DFT results

crystal; space group; case; experiment; functional; remark; result
Ge5Si3; #156; uniaxial strain ε = +2.4% along [1-100]; -; PET-MAD-S 1.6 (machine-learned potential); -; atomic volume 22.1 Å^3/atom
Sc6InAlN8; #47; -; -; DFT-PBE; -; "cell parameter a 3.183 Å; b lattice parameter 6.340 Å; c 9.036 Å; crystal density 4.768 g cm⁻³; mean nearest-neighbour (NN) spacing 2.193 Å; minimum first-shell distance around Al 2.178 Å"
Bi2Se2Te; -; two-dimensional (2D) nanosheet, biaxially strained in plane by -2%; -; DFT (LDA); -; CBM depth below vacuum 4.72 eV
Y2RuFeSi2; #115; -; -; PET-OMat-S (machine-learned potential); -; bulk modulus B 92 GPa
GeSiO4; #164; -; -; DFT-PBEsol; -; atomic volume 18.9 Å^3/atom
Co3IrSi8; #65; 4 GPa; -; DFT (LDA); -; DOS near EF (about ±0.4 eV) 0.341 states/eV per atom
RuIr; #156; -; -; DFT-PBE; -; DOS near EF (about ±0.2 eV) 0.876 states/eV per atom
Li4AsH; #88; uniaxial strain ε = -0.75% along [001]; -; r2SCAN+D3(BJ)-ATM; -; "strain energy Es 0.175 meV per atom; σ (uniaxial, tension positive) -0.506 GPa"
Mo4ZrN5; #71; -; -; PET-MAD-S 1.6 (machine-learned potential); without LO-TO splitting; top zone-centre optical mode 627 1/cm
LaBiFe2O6; #123; -; -; DFT-PBEsol; -; "cell parameter a 3.807 Å; c 7.612 Å; crystal density 8.362 g cm⁻³; mean nearest-neighbour (NN) spacing 2.059 Å"
Ga3P2As; Cc; -3% biaxial strain in the (001) plane; -; DFT-PBE; -; "orientationally averaged effective hole mass (harmonic average) 0.173 m_0; strain energy Es 22.52 meV per atom; average in-plane normal stress (+ tensile, − compressive) -5.683 GPa"
WMo3S8; #25; +1.5% (010) biaxial strain; -; rev-vdW-DF2; -; effective mass of electrons 0.65 m_0
Sr2AlNbO6; #123; -3% (100) biaxial strain; -; B3LYP; -; computed smallest valence-to-conduction band gap at the same k-point 2.528 eV
TiTaS4; #187; -; -; PBE+D3(BJ); -; "crystal density 5.324 g cm⁻³; mean nearest-neighbour (NN) spacing 2.448 Å; cell parameter a 3.304 Å; c 11.78 Å; Ta-site bond length averaged over the 6 nearest neighbours 2.469 Å"
SnO2; #154; -; SnO2 (rutile, P42/mnm): band gap = 3.5 eV; DFT-PBE; -; computed smallest valence-to-conduction band gap at the same k-point 1.833 eV
wurtzite CuI; #186; -; -; rSCAN; doubtful: it includes the strain energy of another functional's geometry; relative energy E_rel (reference: P-3m1 structure) 3.18 meV per atom
PdWS3Se; #156; 4.5 GPa; -; rev-vdW-DF2; -; atomic volume 17.6 Å^3/atom
Fe2CoNi; #8; 10 GPa; -; DFT-r2SCAN; -; "DOS near EF (about ±0.2 eV) 0.653 states/eV per atom; average Fermi velocity 3.680 10⁵ m/s; spin polarisation of the electronic states near the Fermi level -59.56 %; maximum site-projected spin moment 2.857 Bohr magnetons"
Mg3Na2P2S; P4/mmm; -2.4% biaxial strain in the (001) plane; -; DFT-PBEsol; -; min. optical phonon freq. at Γ (imag. as negative) 91.87 1/cm
Ag3Cu3Sn2; #38; -1.6% (001) biaxial strain; -; DFT-PBEsol; -; "d_max from Ag to its first coordination shell 3.147 Å; (001) out-of-plane strain 2.195 %"
AuAg3In4; P3m1; +2.4% uniaxial strain along [0001]; -; DFT-PBEsol; -; mean strain normal to the load axis -1.119 %
SnHfO4; #65; -; -; DFT-PBEsol; -; atomic volume 12.3 Å^3/atom
Mg2Zn3O5; #160; -1.6% (0001) biaxial strain; -; DFT-PBE; -; "cell parameter a 3.217 Å; c 40.38 Å; crystal density 4.471 g cm⁻³; mean nearest-neighbour (NN) spacing 1.984 Å; minimum first-shell distance around Mg 1.968 Å; d_max from Mg to its first coordination shell 1.990 Å"
Ge4SSe7; #5; +1% (010) biaxial strain; -; DFT-r2SCAN; -; atomic volume 28.1 Å^3/atom
BaMn2Sb2; #139; uniaxial strain ε = +1.2% along [110]; unstrained BaMn2Sb2 (I4/mmm): a = 4.418, c = 14.4 Å (powder, Guinier X-ray diffraction); DFT-PBEsol; not the ground state; "cell parameter a 4.466 Å; c 12.43 Å; crystal density 6.575 g cm⁻³; mean nearest-neighbour (NN) spacing 2.831 Å; minimum first-shell distance around Mn 2.649 Å; d_max from Mn to its first coordination shell 2.649 Å"
SiO2; #74; -; SiO2 (P3121): volume = 12.56 Å³/atom (diffraction); MACE-MPA-0+D3(BJ) (machine-learned potential); -; atomic volume 18.7 Å^3/atom
Cd2MnZnTe4; Cm; +3% uniaxial strain along [100]; -; r2SCAN0; -; computed band gap 2.54 eV
Fe4Co; #69; under uniaxial strain of +2% in the [010] direction, other dimensions fixed; -; DFT-PBE; -; "DOS near EF (about ±0.2 eV) 0.774 states/eV per atom; spin polarisation of the electronic states near the Fermi level -5.83 %; maximum site-projected spin moment 2.542 Bohr magnetons; strain energy Es 3.561 meV per atom; σ (uniaxial, tension positive) 5.378 GPa"
TiSn2SiO8; P-1; -; -; MACE-MPA-0 (machine-learned potential); -; atomic volume 10.8 Å^3/atom
rock-salt TiN; #225; -; -; optB86b-vdW; -; "total density of states (TDOS) at EF 0.423 states/eV per atom; average Fermi velocity 7.046 10⁵ m/s"
Nb3V3As2; #155; -; -; DFT-PBE; -; "cell parameter a 7.011 Å; c 8.570 Å; crystal density 7.940 g cm⁻³; mean nearest-neighbour (NN) spacing 2.539 Å; minimum first-shell distance around As 2.726 Å; d_max from As to its first coordination shell 2.812 Å"
Cd4GeSiO8; I-4; -; -; HSE03; -; computed band gap 2.76 eV